Calculated properties

crystal & space group & system & measured & method & remark & result \\
\hline
AuAg$_2$Zn & P4/mmm, No. 123 & on the lattice of AuCu2Zn & - & WC & - & mean density of states in a window of roughly ±0.2 eV centred on E$_F$ 0.271 states/eV per atom; ⟨v$_F$⟩ 10.86 10⁵ m/s \\
TiRhSn & P6$_3$/mmc, No. 194 & - & - & DFT (r2SCAN) & - & mean density of states in a window of roughly ±0.2 eV centred on E$_F$ 0.648 states/eV per atom; direction-averaged Drude plasma frequency 5.171 eV; ħω_p,ab 3.579 eV; ħω_p,c 7.390 eV; direction-averaged ρλ 9.963 10⁻¹⁶ Ω m²; product of resistivity and electron mean free path in the ab plane 19.98 10⁻¹⁶ Ω m² \\
CaInFeF6 & P312 & - & - & BLYP & doubtful: it includes the strain energy of another functional's geometry & enthalpy of formation -2.8 eV atom⁻¹ \\
RhPt5 & C2/m & +1.2% uniaxial strain along [100] & - & DFT-PBEsol & - & mean density of states in a window of roughly ±0.2 eV centred on E$_F$ 1.832 states/eV per atom; total energy per atom referenced to zero strain 1.343 meV/atom; uniaxial stress σ (positive in tension) 2.433 GPa \\
MgPt2Si & I4/mmm & - & - & SCAN+rVV10 & - & enthalpy of formation -0.7 eV atom⁻¹ \\
LaHBr$_2$ & P6$_3$/mmc, No. 194 & - & - & rVV10 & - & minimum optical phonon frequency ω$_{min}$ at the Γ point (imaginary modes negative) 21.11 cm^-1 \\
MgNbCuNi & F$\bar{4}$3m, No. 216 & - & - & DFT (LDA) & without LO-TO splitting & top zone-centre optical mode 317 cm^-1 \\
CdSiN2 & I-42d & - & - & PET-OMAD-S (machine-learned potential) & - & enthalpy of formation -0.7 eV atom⁻¹ \\
In2AlP2As & I-4m2 & +0.8% biaxial strain in the (001) plane & - & PET-OMAD-S+D3(BJ) (machine-learned potential) & without LO-TO splitting & top zone-centre optical mode 408 cm^-1 \\
Na$_2$MgSiSe$_4$ & I$\bar{4}$2m, No. 121 & - & - & DFT-PBEsol & - & minimum optical phonon frequency ω$_{min}$ at the Γ point (imaginary modes negative) 80.10 cm^-1; mean clamped-ion dielectric constant 5.820; zero-frequency electronic refractive index (directional average) 2.412; double refraction (n$_e$ − n$_o$) 0.150 \\
Y$_2$C$_3$N$_6$ & C2/m, No. 12 & - & - & MS1 & - & atomic volume 13 Å³/atom \\
B2 MnRh & - & +2.4% biaxial strain in the (110) plane, other dimensions held & - & PBEsol+DMFT & - & largest screened d-shell local moment in the paramagnetic phase 3.886 μB; largest equal-time local magnetic moment of any d shell 4.001 μB \\
LaVO$_4$ & I4$_1$/a, No. 88 & started as I41/a & LaVO4 (P21/c): volume = 13.90 Å³/atom (293 K, diffraction) & DFT-PBEsol & - & atomic volume 13 Å³/atom \\
GaAlBAs$_3$ & P3m1, No. 156 & at 2.5 GPa & - & TM & - & atomic volume 19 Å³/atom \\
K$_3$MgCoBiO$_6$ & C2, No. 5 & - & - & DFT (LDA) & - & mean density of states in a window of roughly ±0.4 eV centred on E$_F$ 0.307 states/eV per atom; degree of spin polarisation around E$_F$ -95.37 %; max. atomic spin moment m$_s$ 2.651 μB \\
PbHfO$_3$ & Ima2, No. 46 & - & - & DFT-PBEsol & - & lattice parameter along the a axis 5.511 angstrom; lattice parameter b 9.810 angstrom; unit cell dimension c 5.517 angstrom; calculated density 9.658 g/cm^3; nearest-neighbor distance averaged over all atoms 2.116 angstrom; average distance from Hf to its 6 nearest neighbors 2.083 angstrom \\
CaYC$_4$ & Cmmm, No. 65 & +2% uniaxial strain along [001] & - & hybrid DFT (HSE06) & without LO-TO splitting & top zone-centre optical mode 1868 cm^-1 \\
CaSn$_2$ & P$\bar{3}$m1, No. 164 & +1.5% uniaxial strain along [11-20] & - & DFT (r2SCAN) & - & atomic volume 30 Å³/atom \\
CsPSSe$_2$ & Immm, No. 71 & - & - & DFT (LDA) & - & atomic volume 29 Å³/atom \\
Ag$_2$HgSiTe$_4$ & I$\bar{4}$2m, No. 121 & - & - & r2SCAN+rVV10 & - & atomic volume 31 Å³/atom \\
ScMo$_5$ & Cmmm, No. 65 & - & - & DFT (r2SCAN) & - & atomic volume 16 Å³/atom \\
PtSSe & P-3m1 & - & - & HSE06+D3(BJ) & doubtful: it relaxed to a cell whose proportions differ from the given one's by over 8% & computed band gap 0.0 eV \\
Mg$_3$Pt$_6$Co$_2$Ni & C2/m, No. 12 & - & - & DFT-PBEsol & - & ΔH$_{mix}$ relative to MgPt$_2$Ni (Cmmm) and MgPt$_2$Co (Cmmm) -1.711 meV/atom; VRH Poisson's ratio 0.306; polycrystalline longitudinal elastic wave velocity v$_l$ 4.580 km s⁻¹; aggregate shear-wave velocity V$_S$ 2.421 km s⁻¹; Debye temperature from elastic constants 334.7 K \\
KAgNaIrH$_6$ & F$\bar{4}$3m, No. 216 & - & - & DFT-PBEsol & - & enthalpy of formation -0.2 eV atom⁻¹ \\
NaIrSe$_2$ & P$\bar{3}$m1, No. 164 & - & - & DFT-PBEsol & - & enthalpy of formation -0.6 eV atom⁻¹ \\
SrZn$_2$Cl$_4$F$_2$ & C2/m, No. 12 & - & - & DFT-PBEsol & - & CBM effective mass 0.43 mₑ \\
EuAuGe & P-6m2 & - & - & DFT (r2SCAN) & doubtful & mean density of states in a window of roughly ±0.2 eV centred on E$_F$ 1.518 states/eV per atom \\
Al$_3$P$_2$Sb & P3m1, No. 156 & - & - & hybrid DFT (HSE06) & - & computed smallest direct gap 1.472 eV \\
Sr$_3$Ga$_2$SnPb & Imm2, No. 44 & - & - & MS-PBEl & - & atomic volume 32 Å³/atom \\
Sr$_2$ZnCd$_3$Ge$_2$Si$_2$ & C2, No. 5 & - & - & DFT-PBEsol & - & mean density of states in a window of roughly ±0.2 eV centred on E$_F$ 0.282 states/eV per atom \\
Zn3PdAg & C2/c & at 7.5 GPa & - & PET-OMAD-S (machine-learned potential) & without LO-TO splitting & top zone-centre optical mode 250 cm^-1 \\
CuNiSb & P4/nmm, No. 129 & - & - & PET-OMat-S (machine-learned potential) & - & bulk modulus B 101 GPa \\